rhombohedral ordered GeS$_{0.5}$Se$_{0.5}$ (R$\bar{3}$m)
functional: PET-MAD-S 1.6 (machine-learned potential)
atomic volume: 21.2 Å³/atom

monoclinic TaNbO$_{5}$ (Pm)
functional: HSEsol
theoretical band gap: 3.43 eV

PdPtSe$_{2}$S$_{2}$, two-dimensional structure, uniaxial strain of +0.75% parallel to the shortest primitive vector
functional: GGA-PBEsol
theoretical band gap: 1.20 eV

orthorhombic MgPdZn (Imma), fixed MgNiZn cell
functional: GGA-PBEsol
average nearest-neighbor distance ⟨d$_{NN}$⟩: 2.565 Å
Pd-site bond length averaged over the 12 nearest neighbours: 2.673 Å

trigonal Ge$_{2}$Y$_{2}$Te$_{5}$ (P$\bar{3}$m1), (0001)-plane biaxial strain: +1.5%
functional: rVV10
strain energy per atom: 3.128 meV atom⁻¹
avg. in-plane stress (+ = tension): 1.020 GPa

tetragonal Cs$_{2}$Cu$_{2}$TiSe$_{4}$ (P4$_{2}$/mcm), pressure: 2 GPa
functional: r2SCANh
theoretical smallest direct gap: 2.407 eV

rhombohedral CdBe$_{4}$S$_{4}$Te (R3m)
functional: MACE-MPA-0 (machine-learned potential)
bulk modulus B: 67 GPa

Ta4Co7P6 (Im-3m)
functional: GGA-PBE
atomic volume: 12.3 Å³/atom

hexagonal ZrReS$_{2}$Se$_{2}$ (P$\bar{6}$m2), fixed WReS$_{2}$Se$_{2}$ cell
functional: DFT-LDA
theoretical band gap: 0.00 eV

trigonal YAlN$_{2}$ (P3m1), (0001)-plane biaxial strain: -1.6%
functional: PET-OMAD-S (machine-learned potential)
atomic volume: 13.8 Å³/atom

tetragonal Sc$_{6}$ZnInC$_{2}$ (P4/mmm)
functional: MACE-MPA-0 (machine-learned potential)
formation enthalpy: -0.59 eV/atom

pseudocubic CdIn$_{2}$Se$_{4}$, (001)-plane biaxial strain: +0.5%
functional: mBJ
electron effective mass m*: 0.21 m_0
lab value: unstrained CdIn2Se4 (α, P-42m): electron mass = 0.15 m_e (300 K, thermoelectric power)

trigonal GeSi$_{4}$C$_{4}$Sn (P3m1), (10$\bar{1}$0)-plane biaxial strain: -2%
functional: r²SCAN
length of lattice vector c: 13.60 Å
mass density: 4.556 g/cc
average nearest-neighbor distance ⟨d$_{NN}$⟩: 1.912 Å
minimum first-shell distance around C: 1.837 Å
longest center-to-vertex distance in the C coordination polyhedron: 2.078 Å
out-of-plane strain normal to (10$\bar{1}$0): 1.092 %

orthorhombic CoAgAlSb (Pmn2$_{1}$)
functional: GGA-PBE
length of lattice vector a: 3.881 Å
lattice parameter b: 6.821 Å
length of lattice vector c: 5.202 Å
mass density: 7.610 g/cc
average nearest-neighbor distance ⟨d$_{NN}$⟩: 2.535 Å

PtTiN2 (R-3m)
functional: PET-OMat-S (machine-learned potential)
atomic volume: 10.6 Å³/atom

monoclinic Sc$_{2}$Sb$_{2}$Se$_{3}$Te$_{3}$ (Cm)
functional: SevenNet-0+D3(BJ) (machine-learned potential)
G$_{Hill}$: 14.53 GPa
E$_{Hill}$: 38.76 GPa
ν (Hill average): 0.334

hexagonal Ga$_{3}$PAs$_{2}$ (P6$_{3}$mc), (10$\bar{1}$0)-plane biaxial strain: +1.6%
functional: GGA-PBE
strain energy per atom: 5.263 meV atom⁻¹
avg. in-plane stress (+ = tension): 2.242 GPa

tetragonal Ti$_{5}$RhAl$_{10}$ (P4mm)
functional: GGA-PBEsol
average DOS within approximately ±0.4 eV of the Fermi level: 0.520 states/eV per atom

WSe$_{2}$, two-dimensional structure, under an in-plane biaxial strain of +0.5%
functional: HSE03
theoretical band gap: 1.77 eV

trigonal ordered InP$_{0.5}$Sb$_{0.5}$ (P3m1)
functional: DFT-LDA
lowest optical-branch frequency at the BZ center (negative for an imaginary mode): 36.33 1/cm

rhombohedral CaLa$_{2}$HfZn$_{4}$ (R$\bar{3}$m), uniaxial [0001] strain of -1%
functional: GGA-PBEsol
mean transverse strain ε$_{trans}$: 0.246 %

CaFeZn (Pmc21)
functional: GGA-PBE
formation enthalpy: 0.09 eV/atom

HfZrS$_{2}$Se$_{2}$, two-dimensional structure, under an in-plane biaxial strain of +3%
functional: PET-OMat-S+D3(BJ) (machine-learned potential)
strain energy per atom: 17.96 meV atom⁻¹
mean in-plane stress (σ$_{xx}$ + σ$_{yy}$)/2 (negative in compression): 2.324 N/m

cubic Li$_{2}$RhGa (F$\bar{4}$3m)
functional: GGA-PBEsol
length of lattice vector a: 5.914 Å
mass density: 5.988 g/cc
average nearest-neighbor distance ⟨d$_{NN}$⟩: 2.561 Å
lab value: a = 6.032 Å (diffraction)